PBEsol gives ZnC4H4Se4 (C2) a V/N of 18.2 A^3/atom.
HSE06 gives H2HfSe (R3m) (-1.5% (0001) biaxial strain) a computed band gap of 1.03 eV.
LDA gives BaAg2 (P6/mmm) a V/N of 27.2 A^3/atom. Experiment gives BaAg2 (Imma) a volume of 28.16 Å³/atom (diffraction).
HSE06+D3(BJ) gives Mo3S5Te3Ti (P3m1) (remark: without LO-TO splitting) a maximum zone-center phonon frequency (no LO-TO splitting) of 473 cm⁻¹.
r2SCAN gives Ca2O4Sn (Imma) a ρ_calc of 4.263 g/cm3, a mean nearest-neighbor separation of 2.128 Å, an a-axis length of 6.473 Å, a b-axis length of 6.645 Å, a unit-cell parameter c of 9.523 Å and a mean distance between the Ca site and its first-shell neighbors of 2.301 Å.
HSE06 predicts that NaO3Ru (P2_1/m) (remark: doubtful) has a computed band gap of 0.95 eV.
PBEsol predicts that MnCo2Sn3 (Cmmm) (-1% biaxial strain in the (100) plane) has a V/N of 16.9 A^3/atom.
HSE06 predicts that Sn3Ge3S3Te2Se (Cm) has a computed band gap of 0.68 eV.
PET-OMAD-S (machine-learned potential) gives ordered Sc0.5Al0.5N (C2/m) (ε_[100] = -1%, uniaxial) a V/N of 9.7 A^3/atom.
r2SCAN gives Al3Cu (P-3m1) an electrical resistivity at 300 K of 4.3 μΩ·cm.
PBEsol gives As4SiSnZn2 (I-42m) (+1.6% equibiaxial strain in (001), other strain components zero) (remark: without LO-TO splitting) a maximum zone-center phonon frequency (no LO-TO splitting) of 383 cm⁻¹.
r2SCAN predicts that ZrCu2 (Cmcm) has a density of states N(E) averaged over approximately EF ± 0.2 eV of 0.896 states/eV per atom.
r2SCAN gives In2O4Sr (Fd-3m) a V/N of 15.2 A^3/atom. In the lab, In2O4Sr (Pnma) shows a volume of 13.10 Å³/atom (diffraction).
PBEsol gives ordered Ga0.5Al0.5N (R-3m) (at 1.5 gigapascals) a computed band gap of 2.35 eV.
HSE06 predicts that BiO3Sc (Cc) (+3% equibiaxial strain in (001), other strain components zero) has a computed band gap of 4.19 eV.
rev-vdW-DF2 gives BCHf (P6_3/mmc) a V/N of 9.3 A^3/atom.
HSE06 predicts that PtAlGe (F-43m) (remark: without LO-TO splitting) has a maximum zone-center phonon frequency (no LO-TO splitting) of 256 cm⁻¹.
PBEsol gives BaPbSr2Te4 (P2/m) an electron band mass of 0.38 m_0.
PET-OMat-S (machine-learned potential) predicts that CrLiSe2 (R3m) has a softest optical mode frequency at q = 0 (negative if unstable) of 121.3 cm⁻¹.
Stillinger-Weber (force field) gives Hg4Te3S (P-43m) a V/N of 31.3 A^3/atom.
r2SCAN-L predicts that Cu2Sn3 (P-3m1) has a V/N of 21.6 A^3/atom.
r2SCAN+rVV10+SOC predicts that BNb2 (R-3m) has a formation energy from the elements of -0.27 eV atom⁻¹.
HSE06 predicts that CdZn2O3 (P3m1) has a computed direct band gap of 1.440 eV.
HSE06 predicts that InO4P (Cmcm) (in the unit cell of BiPO4) has a computed direct band gap of 3.028 eV.
PBEsol+DMFT predicts that Al3Mn2 (I4/mmm) has a largest long-lived d-shell local moment in the paramagnetic state of 1.390 μ_B, a largest instantaneous d-shell magnetic moment of 2.261 μ_B and a mass enhancement m*/m of 2.737.
PBEsol predicts that K2SnHfSe4 (P2/m) has a V/N of 27.3 A^3/atom.
MACE-MPA-0 (machine-learned potential) predicts that Cd3MgSeTe3 (Pm) (remark: without LO-TO splitting) has a maximum zone-center phonon frequency (no LO-TO splitting) of 243 cm⁻¹.
PBEsol predicts that ordered AlP0.6Sb0.4 (R3m) has a G_Hill of 36.73 GPa, an E_VRH of 93.68 GPa, a C11 of 124.5 GPa, a C12 of 43.37 GPa, a C13 of 37.75 GPa and a C33 of 139.2 GPa.
vdW-DF-cx predicts that Se2Te2TiW (P-6m2) has a density of states N(E) averaged over approximately EF ± 0.2 eV of 0.398 states/eV per atom.
r2SCANh gives ordered Mg0.75Zn0.25O (Pm-3m) a computed direct band gap of 5.196 eV.
MGGAC predicts that Cs2AuH5 (I4mm) has a hole effective mass (harmonic mean over directions) of 1.705 m_0.
PBE0 gives Cd2HgMgTe4 (Pm) (at 4 gigapascals) a V/N of 32.1 A^3/atom.